InGa2AlO6 (space group #146) was studied in MACE-MPA-0+D3(BJ) (machine-learned potential), where its lowest ω_opt(Γ) (< 0 if imaginary) equals 144.8 cm-1.

Within TPSS, NbCrSi (space group P-62m) is found to have a mean density of states in a window of roughly ±0.2 eV centred on EF of 0.529 states/eV per atom.

Within PBEsol, CsSnF3 (space group Pm-3m) is found to have a volume per atom of 21.0 Å³ per atom. Experiment gives CsSnF3 (P21/c) a volume of 22.72 Å³/atom (296 K, diffraction).

Within rev-vdW-DF2, SnGe3S2Se2 (space group #6) (-1.2% strain applied along the [010] axis) is found to have an average electron effective mass of 0.23 m_0.

Co2PdMn (space group P21/m) was studied in PBEsol, where its formation enthalpy equals 0.12 eV per atom.

NaAgCl2 (space group P4/mmm) was studied in PET-OMat-S (machine-learned potential), where its compression modulus equals 32 GPa.

Within vdW-DF, Au4Co2Pd3Sb3 (space group P3m1) is found to have a mean density of states in a window of roughly ±0.4 eV centred on EF of 0.769 states/eV per atom, a spin polarisation in the vicinity of the Fermi level of -40.27 % and a highest spin magnetic moment among all atomic sites of 1.979 μB.

Within r²SCAN+D3(BJ), VSe4 (space group C2/c) is found to have a ρ of 5.147 g/cm³, an average nearest-neighbor distance ⟨dNN⟩ of 2.342 Å, a unit-cell parameter a of 13.28 Å, a lattice constant b of 10.79 Å, a c lattice constant of 7.068 Å and an interaxial angle β in the conventional cell of 110.8 °.